DFT results

Within EAM (force field), Co3Pd (C2/m) is found to have an incompressibility of 175 GPa.

Mg2CdPI2Cl (P4/mmm) was studied in PET-OMAD-S (machine-learned potential), where its incompressibility equals 54 GPa.

cubic diamond (C) was studied in MACE-MPA-0 (machine-learned potential), where its incompressibility equals 359 GPa. Measurements on C (Fd-3m) find a bulk modulus of 433 GPa (diamond).

alpha-MnS was studied in MACE-MPA-0 (machine-learned potential) (remark: not the ground state), where its incompressibility equals 54 GPa. In experiments on it, the bulk modulus is 72 GPa (alabandite, powder, isothermal, static compression).

cubic Rb3Bi was studied in SevenNet-l3i5 (machine-learned potential), where its incompressibility equals 10 GPa.

B2 AuZn (Pm-3m) was studied in DFT (PBEsol), where its incompressibility equals 144 GPa. Experimentally, AuZn (Pm-3m) has a bulk modulus of 138.4 GPa (single crystal, from measured elastic constants).

Within PET-OMAD-S (machine-learned potential), Ga2Al2N3Sb (Pm) is found to have an incompressibility of 74 GPa.

Ta4CN (P31m) was studied in SevenNet-0 (machine-learned potential), where its incompressibility equals 278 GPa.

Within PET-MAD-S 1.6+D3(BJ) (machine-learned potential), Li2BiSbO6 (R3) is found to have an incompressibility of 130 GPa.

L12 ScAl3 (Pm-3m) was studied in optB86b-vdW, where its incompressibility equals 88 GPa. In experiments on ScAl3 (Pm-3m), the bulk modulus is 99 GPa (L1_2, 298 K).

Within DFT (PBE), A-type Lu2O3 (P-3m1) is found to have an incompressibility of 149 GPa. Experiment gives Lu2O3 (Mn2O3 type, Ia-3) a bulk modulus of 138.96 GPa (polycrystal, 293 K, isothermal, 96% dense, resonance).

CuCoAl2 (P4/mmm) was studied in DFT (PBE), where its incompressibility equals 141 GPa.

Within MACE-MPA-0 (machine-learned potential), Zn2HfSnO6 (R3) is found to have an incompressibility of 131 GPa.

fluorite-type SnO2 (Fm-3m) was studied in SevenNet-0 (machine-learned potential), where its incompressibility equals 194 GPa. Measurements on SnO2 (cassiterite, P42/mnm) find a bulk modulus of 200 GPa (isothermal).

Ge9Si (R3m) was studied in GFN1-xTB (tight binding), where its incompressibility equals 69 GPa.

Within SevenNet-0 (machine-learned potential), CaFeCO2 (P4/mmm) is found to have an incompressibility of 167 GPa.

Bi4PO4Br (C2/m) was studied in DFT (PBEsol), where its incompressibility equals 68 GPa.

Within MACE-MPA-0 (machine-learned potential), BAlNAs (Pmc2_1) (using the BAlNP cell parameters) is found to have an incompressibility of 149 GPa.

Within PET-MAD-S 1.6 (machine-learned potential), Hf2MoN3 (P-3m1) is found to have an incompressibility of 243 GPa.

Fe2CoPt (R3m) was studied in EAM (force field), where its incompressibility equals 155 GPa.

Within PET-MAD-S 1.6 (machine-learned potential), SnGe2WO8 (Cmm2) is found to have an incompressibility of 196 GPa.

TaTi7Si8 (Pmmm) was studied in PET-OMAD-S (machine-learned potential), where its incompressibility equals 136 GPa.

Within PBE+D3, InAlAsBi (Pmm2) is found to have an incompressibility of 47 GPa.

NbP (I4_1md) was studied in PET-OMAD-S (machine-learned potential), where its incompressibility equals 177 GPa. Experiment gives it a bulk modulus of 207 GPa (synchrotron XRD in a diamond anvil cell).